Benchmark for CeCuSn (P63/mmc)

### Net moment
| source | value | notes |
|---|---|---|
| PBE | 0.317 μB/atom | calculated |
| PBEsol | 0.309 μB/atom | calculated |
| r2SCAN | 0.347 μB/atom | calculated |
| lab | 0.3333 μB | saturation moment per atom, in a saturating field, 5 K, VSM magnetisation at 80 kOe |

### Lattice constant c
| source | value | notes |
|---|---|---|
| PBEsol | 7.571 Å | calculated |
| lab | 7.865 Å | diffraction |
| lab | 7.937 Å | 295 K, Guinier X-ray powder diffraction |
| lab | 7.903 Å | CaIn2 type |

### Volume
| source | value | notes |
|---|---|---|
| r2SCAN | 24.44 Å³/atom | calculated |
| SevenNet-0 (machine-learned potential) | 23.3 Å³/atom | calculated |
| PBEsol | 22.27 Å³/atom | calculated |
| lab | 23.84 Å³/atom | diffraction |

### Lattice constant a
| source | value | notes |
|---|---|---|
| PBEsol | 4.515 Å | calculated |
| lab | 4.57 Å | CaIn2 type |
| lab | 4.583 Å | diffraction |
| lab | 4.582 Å | 295 K, Guinier X-ray powder diffraction |